Simulation summary

| compound | symmetry | case | theory | remark | electron affinity (EA) [eV] | expt. |
|---|---|---|---|---|---|---|
| PbTe2(010) surface | Pnnm | 11.8 Å thick film | GGA-PBEsol | - | 4.1 | - |
| LuO3V perovskite(100) surface | - | 11.1 Å thick film | HSEsol | doubtful: this k-mesh is coarse for a metal | 2.6 | - |
| Hf4SSe9Ti | Cm | 2D sheet, number of layers: 2 | HSEsol | - | 5.2 | - |
| perovskite GaO3Y(100) surface | Pnma | 5.5 Å thick film | r2SCAN+D3(BJ)-ATM | - | 2.7 | - |
| Cl2F2Fr2Hg(001) surface | I4/mmm | 8.0 Å thick film | optPBE-vdW | - | 3.1 | - |
| SrV2O6 | C2/m | (110) surface, 13.4 Å film | LDA | - | 4.5 | - |
| Cl6IrMn | C2 | 2D sheet, number of layers: 2 | rev-vdW-DF2 | - | 6.3 | - |
| BaO2Zn(100) surface | Pna21 | 6.3 Å thick film | LDA | - | 1.6 | - |
| Pb4SSnTe4(010) surface | Cm | 9.1 Å thick film | r²SCAN | - | 3.7 | - |
| Pb5S3SeTe(100) surface | Imm2 | 4.3 Å thick film | r²SCAN | - | 3.2 | - |
| Ca3H2Pb(110) surface | Cmcm | 13.9 Å thick film | BEEF-vdW | - | 3.1 | - |
| Ge2S5Se5Sn3 | Cm | 2D sheet, number of layers: 2 | HISS | doubtful | 5.3 | - |
| I4LiY | P2/m | 2D sheet, 1 ML | LDA | - | 4.4 | - |
| LiSrAs | Pnma | (010) surface, 9.0 Å film | r²SCAN | - | 1.8 | - |
| CdC4N2H4Cl2(100) surface | C2/m | 17.3 Å thick film | HSE | - | 3.5 | - |
| Sr2Mn2SnO8 | C2/m | (110) surface, 10.4 Å film | HISS | - | 3.1 | - |
| F6KOs(11-20) surface | R-3 | 3.8 Å thick film | HSE | - | 5.2 | - |
| kermesite (Sb2OS2) | P-1 | sheet, 2 layers | vdW-DF3-opt2 | - | 3.9 | - |
| BiSeI | P21/m | sheet, 1 layer | LDA | - | 4.8 | BiSeI (Pnma): electron affinity 4.1 eV (film, UPS ionisation energy minus the measured optical gap) |
| Bi2OSr4(100) surface | I4mm | 9.9 Å thick film | GGA-PBEsol | - | 2.5 | - |
| AuBr3K(100) surface | C2/m | 16.2 Å thick film | HSE | - | 5.1 | - |
| CsK2AsO4 | I-42m | (100) surface, 9.6 Å film | HSE | - | 1.9 | - |
| Bi2In2Sb2Te9 | Cm | 2D sheet, number of layers: 2 | PBEsol+D3 | - | 4.7 | - |
| BiCaIO2(100) surface | I4mm | 8.0 Å thick film | GGA-PBEsol | - | 3.0 | - |